Simulation summary

1. Tl<sub>3</sub>AsTe<sub>3</sub> (space group P2<sub>1</sub>3), temperature: 300: Boltzmann equation in PET-MAD, on a structure that the potential relaxed and DFT didn't average κ<sub>L</sub> at 300 K (MLIP, BTE) 0.21 W/mK, κ<sub>L</sub> along the highest-κ<sub>L</sub> direction (BTE, MLIP, 300 K) 0.21 W/mK, Boltzmann-transport lattice thermal conductivity κ<sub>l</sub> along the poorest-conducting direction at 300 K from a machine-learned force field 0.21 W/mK, ratio of largest to smallest principal lattice thermal conductivity at 300 K from the phonon Boltzmann equation with a machine-learnt potential 1.00, κ<sub>L</sub>,avg (300 K, isotopically pure, BTE, MLIP) 0.21 W/mK, mean ratio of phonon linewidth to phonon frequency at 300 K from the Boltzmann equation with MLIP force constants 7.51 %
2. LiInSb<sub>2</sub> (space group P-42<sub>1</sub>m): DFT (r2SCAN) density ρ 5.64 g/cm^3, E<sub>hull</sub> (compound itself excluded from the hull) 80 meV atom⁻¹, cohesive energy of the solid 2.55 eV atom⁻¹
3. magnesium germanium nitride (space group P-4m2): r²SCAN+rVV10 heat of formation -0.7 eV atom⁻¹
4. Cu2Ta2Nb2O11 (space group C2/c): r²SCAN+U rigidity modulus 68 GPa, elastic modulus 181 GPa
5. Nb<sub>2</sub>V<sub>5</sub>Cd<sub>7</sub> (space group P4/mmm): DFT (r2SCAN) atomic volume 18 A^3/atom
6. Sn<sub>4</sub>O<sub>2</sub>IBrF<sub>2</sub> (space group Pmna), gap: HSE06, wavelength: 248, period: 100, width: 30, height: 150: r²SCAN with the gap of HSE06, with independent particles Re(ñ) of the film at 248 nm 2.93, film k at 248 nm 1.63
7. MgBe<sub>2</sub>S<sub>3</sub> (space group Cc): G0W0 from r²SCAN calculated smallest direct gap from G0W0 with spin-orbit coupling 6.15 eV, calculated offset of the smallest direct gap above the band gap in G0W0 with SOC 0.27 eV
8. Na<sub>4</sub>GaVO<sub>4</sub> (space group R-3m): r²SCAN+U incompressibility 59 GPa
9. BaSiO3 (space group P63/mmc): DFT (r2SCAN) incompressibility 108 GPa
10. Ni<sub>7</sub>GeO<sub>12</sub> (space group C2): r²SCAN+U incompressibility 152 GPa
11. MgRh<sub>2</sub>TiO<sub>6</sub> (space group R3), temperature: 300, mass of: Rh, mass: 27.0: Boltzmann equation in PET-MAD, on a structure that the potential relaxed and DFT didn't, with Rh's mass set to 27 MLIP-BTE ⟨κ<sub>l</sub>⟩ at 300 K with one element assigned a different mass 13.49 W/mK, maximum directional κ<sub>lat</sub> at T = 300 K from the phonon BTE with an ML potential and an artificial mass for one element 13.53 W/mK, lattice thermal conductivity along the least conductive direction at 300 K (BTE, machine-learned potential, atomic mass of one element changed) 13.46 W/mK, κ<sub>lat</sub> anisotropy (max/min) at 300 K from the phonon BTE using an ML potential, with mass substitution on one element 1.01, isotopically pure κ<sub>lat</sub> at 300 K (orientational average, phonon BTE, machine-learned force field, mass substitution on one element) 13.58 W/mK, mean relative phonon linewidth at 300 K (BTE, machine-learning potential, one element's mass changed) 1.35 %
12. ZrTiRu<sub>4</sub>Sn<sub>2</sub> (space group P4/mmm), temperature: 300: Boltzmann equation in r²SCAN+rVV10 mean relative phonon linewidth at 300 K (BTE, r2SCAN) 0.26 %, off-diagonal fraction κ<sub>OD</sub>/κ<sub>L</sub> at 300 K (BTE, r2SCAN) 0.86 %
13. In<sub>5</sub>Ta<sub>5</sub>O<sub>4</sub>(CN<sub>2</sub>)F<sub>20</sub> (space group Pm), non-spin-polarized: hybrid DFT (HSE06) heat of formation -2.6 eV atom⁻¹
14. BaLaAlTiO<sub>6</sub> (space group F-43m): hybrid DFT (HSE06) heat of formation -3.3 eV atom⁻¹
15. SrMg<sub>2</sub>N<sub>2</sub> (space group P-3m1), gap: G0W0, wavelength: 193, period: 100, width: 30, height: 150: Meep, on r²SCAN with the gap of G0W0 from r²SCAN wire-grid polarizer extinction ratio at 193 nm 35.8 dB, wire-grid polarizer transmittance at 193 nm 28 %
16. Mg<sub>2</sub>Sn<sub>2</sub>AsP<sub>3</sub> (space group C2): Boltzmann equation in r²SCAN+rVV10 off-diagonal fraction κ<sub>OD</sub>/κ<sub>L</sub> at 300 K (BTE, r2SCAN) 0.51 %, anisotropy factor κ<sub>lat</sub>(max)/κ<sub>lat</sub>(min) at T = 300 K from the BTE with the r2SCAN meta-GGA 1.26, κ<sub>lat</sub> along the lowest-conductivity axis (T = 300 K, BTE, r²SCAN) 12.76 W/mK, mean relative phonon linewidth at 300 K (BTE, r2SCAN) 0.81 %, average lattice thermal conductivity at 300 K (r2SCAN+rVV10) 14.2 W/mK
17. RbIrTaO<sub>6</sub> (space group P4<sub>1</sub>22): DFT (r2SCAN) density ρ 6.72 g/cm^3, E<sub>hull</sub> (compound itself excluded from the hull) 18 meV atom⁻¹, cohesive energy of the solid 5.55 eV atom⁻¹
18. 1T-titanium diselenide, wavelength: 700, thickness: 10: r²SCAN+D4, for the best-conducting or the mean polarisation (remark: above a zero of ε1 at 0.35 eV that is too damped to count) lowest plasmon energy for the electric field along the most conductive direction or averaged over directions 6.97 eV
19. TlCr<sub>3</sub>V<sub>2</sub>S<sub>8</sub> (space group Cm): DFT (r2SCAN) attenuation length at a wavelength of 30.4 nm from time-dependent DFT 52.1 nm, attenuation length at a wavelength of 58.4 nm from time-dependent DFT 10.7 nm, reflectivity at 30.4 nm (TDDFT) 0.16 %, reflectivity at 58.4 nm (TDDFT) 17.9 %
20. CaCuPt<sub>2</sub>O<sub>6</sub> (space group Cmmm), temperature: 300: Boltzmann equation in the hybrid HSE06 average phonon linewidth as a percentage of frequency at 300 K from a BTE calculation at the HSE06 level 0.68 %, fractional contribution of the wave-like channel to κ<sub>ph</sub> at T = 300 K (BTE, HSE06 force constants) 0.44 %
21. Be3Al9C3N7 (space group R3m): DFT (r2SCAN) clamped-ion permittivity ε<sub>∞</sub> computed with the r2SCAN functional 4.93
22. B31 rhodium germanide: DFT (r2SCAN) heat of formation -0.6 eV atom⁻¹; vs experiment: formation enthalpy = -110 kJ/mol, or -0.59 eV per atom (by direct synthesis calorimetry)
23. antimony arsenide (space group P6<sub>3</sub>mc): DFT (r2SCAN) atomic volume 30 A^3/atom; vs experiment: SbAs (R-3m): volume = 25.35 Å³/atom (diffraction)
24. YScAl<sub>6</sub> (space group P4/mmm): DFT (r2SCAN) density ρ 3.40 g/cm^3, E<sub>hull</sub> (compound itself excluded from the hull) 22 meV atom⁻¹, cohesive energy of the solid 4.17 eV atom⁻¹, DOS at E<sub>F</sub> 0.30 per eV per atom
25. V<sub>3</sub>B<sub>8</sub> (space group C2/m), (11-3) slab: DFT (PBEsol) surface energy 2.8 J/m^2
26. Pb<sub>10</sub>Hf<sub>3</sub>Sn<sub>7</sub>O<sub>30</sub> (space group R3): hybrid DFT (HSE06) calculated VBM–CBM gap 3.4 eV
27. ScNiAl<sub>2</sub> (space group Cmcm): DFT (r2SCAN) r2SCAN resistivity of a square wire of width 8 nm at 300 K 21.3 μΩ·cm
28. ZrTi<sub>3</sub>N<sub>3</sub> (space group R3m): isotropic Eliashberg theory in r²SCAN r2SCAN superconducting transition temperature from isotropic Eliashberg theory including any spin-orbit correction 3.2 K
29. SrClF<sub>5</sub> (space group P-1): PBE0 net magnetization 0.0 Bohr magnetons per atom
30. CaTiTaVCo<sub>2</sub>RuSb<sub>4</sub> (space group R3m): DFT (PBEsol) rigidity modulus 55 GPa, elastic modulus 141 GPa
31. MgBe<sub>7</sub>Te<sub>8</sub> (space group C2), gap: HSE06, wavelength: 635, thickness: 500: r²SCAN with spin-orbit coupling, by independent particles and with the shift to HSE06's gap, at 635 nm SOC-included sub-direct-gap refractive index at 635 nm 2.70, SOC-included birefringence at 635 nm (if the photon energy is less than the direct gap) 0.004
32. AlTi<sub>4</sub>N<sub>5</sub> (space group P3m1), (10-12) slab: DFT (r2SCAN) surface energy 1.7 J/m^2